First-principles data

At the r²SCAN+rVV10 level, scheelite-type HfSiO4 (I4_1/a) shows a bulk modulus B_0 of 263 GPa.

According to r²SCAN, Nd3Ni6Ga2 (Im-3m) has a bulk modulus B_0 of 98 GPa.

At the r²SCAN level, Zr7Rh3 (P6_3mc) shows a bulk modulus B_0 of 113 GPa.

At the r²SCAN+rVV10 level, Cd8Zn3AuTe12 (P1) shows a bulk modulus B_0 of 46 GPa.

According to r²SCAN+rVV10, SrNi4As2 (R-3m) has a bulk modulus B_0 of 117 GPa.

At the r²SCAN level, SnV4O12 (C2) shows a bulk modulus B_0 of 45 GPa.

At the r²SCAN+rVV10 level, Na4Al3Si3O12(OH) (R3c) shows a bulk modulus B_0 of 59 GPa.

According to r²SCAN+rVV10, CrGa15Bi8P8 (C2) has a bulk modulus B_0 of 61 GPa.

At the r²SCAN level, Ni2PtSi (P4/mbm) shows a bulk modulus B_0 of 231 GPa.

At the r²SCAN level, Ta4FeGa (P4/mcc) shows a bulk modulus B_0 of 201 GPa.

At the r²SCAN level, CuS2 (Pnnm) shows a bulk modulus B_0 of 87 GPa. Experiment gives CuS2 (Pa-3) a bulk modulus of 98.8 GPa (powder, X-ray diffraction to 7 GPa).

At the LDA level, Ti2Ni (Fd-3m) shows a bulk modulus B_0 of 167 GPa.

According to r²SCAN, Nb8Rh23Zn (P4/mmm) has a bulk modulus B_0 of 266 GPa.

At the r²SCAN level, Li24AgNb7O32 (R3m) shows a bulk modulus B_0 of 101 GPa.

According to r²SCAN, orthopyroxene ZnSiO3 has a bulk modulus B_0 of 65 GPa. As measured, ZnSiO3 (ilmenite) has a bulk modulus of 216 GPa (K' assumed 4, static compression XRD).

At the r²SCAN+rVV10 level, Cs2Cu2TiTe4 (C222) shows a bulk modulus B_0 of 28 GPa.

According to r²SCAN, HfCuGeAs (P4/nmm) has a bulk modulus B_0 of 130 GPa.

According to r²SCAN+rVV10, La3AlO (Pm-3m) has a bulk modulus B_0 of 73 GPa.

According to r²SCAN+rVV10, CaMgSiO4 olivine has a bulk modulus B_0 of 114 GPa. Experimentally, CaMgSiO4 (Pnma) has a bulk modulus of 113 GPa (olivine, single crystal, 300 K, isothermal, K' fixed at 4, natural sample with minor Fe, high-pressure X-ray diffraction).

At the r²SCAN+rVV10 level, LaMnSb3 (Pbcm) shows a bulk modulus B_0 of 63 GPa.

At the r²SCAN+rVV10 level, high-pressure monoclinic NbS3 shows a bulk modulus B_0 of 47 GPa.

According to r²SCAN, Li3InO3 (P-31c) has a bulk modulus B_0 of 106 GPa.

At the r²SCAN level, CuHg2InS4 (I-4) shows a bulk modulus B_0 of 65 GPa.

According to r²SCAN+rVV10, Sn8(SCN)7(SeCN)F8 (Cm) has a bulk modulus B_0 of 18 GPa.

According to r²SCAN, CoPd7Si8 (P-1) has a bulk modulus B_0 of 168 GPa.

At the r²SCAN level, Y2Pt4Ga3 (Cmce) shows a bulk modulus B_0 of 147 GPa.

At the r²SCAN+U+rVV10 level, CoAs2O6 (P-31m) shows a bulk modulus B_0 of 176 GPa.

According to r²SCAN+rVV10, Y3Si6N11 (P4bm) has a bulk modulus B_0 of 152 GPa.

At the r²SCAN level, HfNb2C3 (P-3m1) shows a bulk modulus B_0 of 289 GPa.

According to r²SCAN, NaSr5Tl6 (Immm) has a bulk modulus B_0 of 28 GPa.

According to r²SCAN+rVV10, half-Heusler HfCoBi (F-43m) has a bulk modulus B_0 of 141 GPa.

According to r²SCAN, LaIr2Zn2 (P4/mmm) has a bulk modulus B_0 of 130 GPa.